DFT results

PBE gives GaInCu2Co2 [No. 187] an a of 4.260 Å, a c of 5.189 Å, a density of 8.746 g/cm³ and a mean nearest-neighbour (NN) spacing of 2.457 Å.
MACE-MPA-0 (machine-learned potential) gives TaNbCSi [No. 123] a bulk elastic modulus of 213 GPa.
LDA gives Ta2CaSrO6 [No. 44] (ε_biax = -1.2% in the (001) plane) an electronic density of states near the Fermi level (within about 0.2 eV) of 0.269 states/eV per atom.
LDA gives ordered Cd0.75Zn0.25Se [No. 6] (+2.4% uniaxial deformation along [100]) a hole eff. mass (directional harmonic avg.) of 0.139 m_0, an elastic strain energy of 3.483 meV/atom and a uniaxial stress (tension positive) of 1.825 GPa.
rev-vdW-DF2 gives Sn4SSe2Te [No. 6] a hole eff. mass (directional harmonic avg.) of 0.457 m_0.
PBE gives Co5IrMoTa [No. 38] ((001) plane strained biaxially by +3%, remaining dimensions unchanged) a mean nearest-neighbour (NN) spacing of 2.557 Å, a minimum first-shell distance around Ir of 2.520 Å and a maximum distance from Ir to its first-shell neighbors of 2.737 Å.
PBEsol predicts that ordered W0.5Mo0.5N [No. 156] (P = 2 GPa) has a volume of 9.9 Å3/atom.
PBE gives CsPbIF2 [P4/mmm] a lowest optical-branch frequency at the BZ center (negative for an imaginary mode) of -144.0 cm-1.
PET-MAD-S 1.6 (machine-learned potential) predicts that Hg3Cd2SeTe4 [No. 44] has a volume of 34.2 Å3/atom.
PET-OMAD-S (machine-learned potential) predicts that Ga3N2P [No. 156] (ε_biax = +1.2% in the (0001) plane) has a volume of 14.2 Å3/atom.
PBEsol gives Hf2WSiO8 [No. 6] an E_form of -2.85 eV per atom.
Experiment gives unstrained HgK2O2 (I4/mmm) a volume of 21.47 Å³/atom (diffraction). PBE gives HgK2O2 [No. 139] (ε_biax = -2% in the (110) plane) a volume of 21.1 Å3/atom.
SevenNet-0 (machine-learned potential) predicts that TiGeO4 [No. 115] (P = 4 GPa) has a volume of 10.0 Å3/atom.
PBE+D3(BJ) gives PbSi4C7 [No. 174] (-0.75% uniaxial deformation along [1-100]) (remark: doubtful: the gap is so narrow that the bands may be inverted) a conduction-band effective mass of 0.05 m_0.
non-SCC DFTB (tight binding) gives β-silicon nitride (+2.25% uniaxial deformation along [0001]) an elastic strain energy of 8.476 meV/atom and a uniaxial stress (tension positive) of 11.41 GPa.
SevenNet-0 (machine-learned potential) predicts that YTaO2S2 [R-3m] has a volume of 16.1 Å3/atom.
PBEsol predicts that Zr3SrBa2O9 [No. 123] has an E_form of -3.40 eV per atom.
PBE predicts that SnZrS4 [No. 164] has a conduction-band effective mass of 0.48 m_0.
PBE gives Al2LiNaO4 [No. 7] (ε_biax = +1% in the (100) plane) an a of 5.056 Å, a b lattice parameter of 6.876 Å, a c of 5.459 Å, a density of 2.588 g/cm³, a mean nearest-neighbour (NN) spacing of 1.859 Å and a minimum first-shell distance around Al of 1.750 Å.
HSE06 predicts that ordered Ge0.5Si0.5C [No. 156] ((0001) plane strained biaxially by +2%, remaining dimensions unchanged) has a calculated lowest direct bandgap of 4.138 eV.
SevenNet-l3i5 (machine-learned potential) predicts that SnMgSi2O7 [No. 5] has an E_form of -2.46 eV per atom.
PBE gives Co7Ta4Ge6 [No. 229] a lowest optical-branch frequency at the BZ center (negative for an imaginary mode) of 11.18 cm-1.
PBEsol predicts that InAlSb2 [P3m1] has a calculated lowest direct bandgap of 0.272 eV.
PET-OMat-S (machine-learned potential) predicts that Pb3STe2 [No. 65] has a volume of 32.9 Å3/atom.
PBE predicts that ordered Hf0.125Zr0.875N [No. 139] (+2% uniaxial deformation along [100]) has a volume of 12.2 Å3/atom.
PET-OMAD-S (machine-learned potential) gives VTaSi4 [No. 3] (ε_biax = +2% in the (100) plane) a volume of 13.9 Å3/atom.
PBE gives GaIn4As2Sb3 [No. 119] a lowest optical-branch frequency at the BZ center (negative for an imaginary mode) of 33.16 cm-1.
RPBE predicts that VAlCd4O8 [No. 10] has an E_form of -1.54 eV per atom.
PBEsol gives CdHgSe2 [P3m1] a density of 6.823 g/cm³, a mean nearest-neighbour (NN) spacing of 2.647 Å, an a of 4.329 Å, a c of 7.062 Å and an average Se-site bond length (4 nearest neighbors) of 2.650 Å.
In experiments on MgO (rock-salt, Fm-3m), the band gap is 7.8 eV (approximate). HSE06@PBE gives h-magnesia (initially P63/mmc) a calculated VBM–CBM gap of 5.20 eV.
PBE gives MnBaS3 [No. 194] an E_form of -1.19 eV per atom.
PBE predicts that LuScLa2O6 [No. 156] (keeping the La2YLuO6 lattice) has a mean nearest-neighbour (NN) spacing of 2.255 Å and an average Sc-site bond length (4 nearest neighbors) of 2.151 Å.